Simulation summary

When Zn2MgTe3 [Cc, #9] is calculated with r²SCAN, the maximum directional lattice thermal conductivity at 300 K from the Boltzmann transport equation with r2SCAN is 12.77 W/m-K. We ran r²SCAN on Ca3Re4Ge4 [I-43m] and found that its magnetic moment per atom is 0.0 μB/atom. When GaHf3N [Cmcm, #63] is calculated with r²SCAN+rVV10, for its lowest face, the surface energy is 2.12 J/m^2 and the WF is 4.06 eV. We ran PBEsol on Sc7Ga2Te2 [Imm2] and found that its formation energy from the elements is -0.7 eV atom⁻¹. We ran HSE06, on the structure from r²SCAN+U on wurtzite CoO and found that its HSE06 electronic dielectric constant is 4.28. In experiments on CoO (rocksalt, paramagnetic, Fm-3m), the electronic permittivity is 5 (single crystal, 300 K, infrared reflectivity fit up to 2000 cm-1). When Mn3Si [I4/mmm, #139] is calculated with r²SCAN, the formation energy from the elements is -0.3 eV atom⁻¹. Experiment gives Mn3Si (Fm-3m) a formation enthalpy of -103 kJ/mol (298 K). We ran r²SCAN on Y3Co4 [Immm] and found that its bulk modulus is 85 GPa. When V3Sr2O8 [C2/m, #12] is calculated with r²SCAN+U (remark: the magnetic order is undecided), the site magnetic moment (max.) is 0.81 μB, the μ0M is 0.21 T and the FM stabilisation energy against the most favourable competing order is 0.0 meV per magnetic atom. When ThBa3Te7 [Imm2, #44] is calculated with strained cells' stresses (r²SCAN+rVV10), the AMSET input longitudinal modulus is 56 GPa. When Ga3CdY4 [Imm2, #44] is calculated with r²SCAN, the mean atomic volume is 25 Å³/atom. When GdCa2O3 [P-3m1, #164] is calculated with r²SCAN+rVV10, the bulk modulus is 133 GPa. We ran Boltzmann equation in r²SCAN+rVV10 on Ga2FeSe4 [P-3m1, #164] and found that its off-diagonal share of the lattice thermal conductivity at 300 K from r2SCAN Boltzmann transport is 2.78 % and its mean fractional phonon linewidth ⟨Γ/ω⟩ at T = 300 K from vdW-corrected r²SCAN is 2.3 %. When the (10-13) surface of LaCuSi [P63/mmc] is calculated with PBEsol, the surface energy γ is 1.2 J/m^2. When HfBaN2 [P4/nmm, #129] is calculated with TASK, the excess of the minimum direct energy gap over Eg (DFT, TASK functional) is 0.04 eV. We ran HSE06 on AlZn2AgSe4 [I-42m, #121] and found that its formation energy from the elements is -0.8 eV atom⁻¹. When Be2Nb [P6_3/mmc, #194] is calculated with r²SCAN+rVV10, the magnetic moment per atom is 0.0 μB/atom. When CaAu6Bi2 [P3m1] is calculated with r²SCAN, the mean atomic volume is 21 Å³/atom. We ran r²SCAN+U, Reuss's bound at 300 K on Mn2BaO4 [P2_1/m, #11] and found that its KR (300 K, r2SCAN+U) is 83.3 GPa. We ran r²SCAN on Zr2Ta2C3 [C2/m] and found that its bulk modulus is 220 GPa. We ran Boltzmann equation in r²SCAN on AgZnGaS3 [I-42d] (temperature: 300, grain: 20) and found that its κl,avg (300 K, phonon BTE, r2SCAN) is 2.09 W/m-K, its lowest directional κL at 300 K (r2SCAN, phonon BTE) is 2.06 W/m-K, its κph anisotropy ratio (max/min, 300 K, r2SCAN-BTE) is 1.04, its mean phonon Γ/ω at 300 K (r2SCAN BTE) is 2.08 %, its off-diagonal share of the lattice thermal conductivity at 300 K from r2SCAN Boltzmann transport is 9.76 % and its isotropically averaged lattice contribution to the thermal conductivity for a crystallite size of 20 nm at 300 K (DFT, r2SCAN) is 0.9 W/m-K. We ran rev-vdW-DF2 on Ca4SbAsO [I4mm] and found that its magnetic moment per atom is 0.0 μB/atom. When the (102) surface of Sc4Pd2In5 [P2/m] is calculated with r²SCAN, the surface energy γ is 1.2 J/m^2. When NbCsSBr4 [C2, #5] is calculated with r²SCAN, of the electrons alone, at long wavelengths, the optical index n is 1.923 and the linear birefringence is 0.024. When RuSi2 [Cmce, #64] is calculated with Boltzmann equation in r²SCAN, the off-diagonal share of the lattice thermal conductivity at 300 K from r2SCAN Boltzmann transport is 2.38 %, the κph anisotropy ratio (max/min, 300 K, r2SCAN-BTE) is 1.14, the lowest directional κL at 300 K (r2SCAN, phonon BTE) is 18.79 W/m-K, the mean phonon Γ/ω at 300 K (r2SCAN BTE) is 0.38 % and the average lattice thermal conductivity at 300 K (r2SCAN) is 19.93 W/m-K.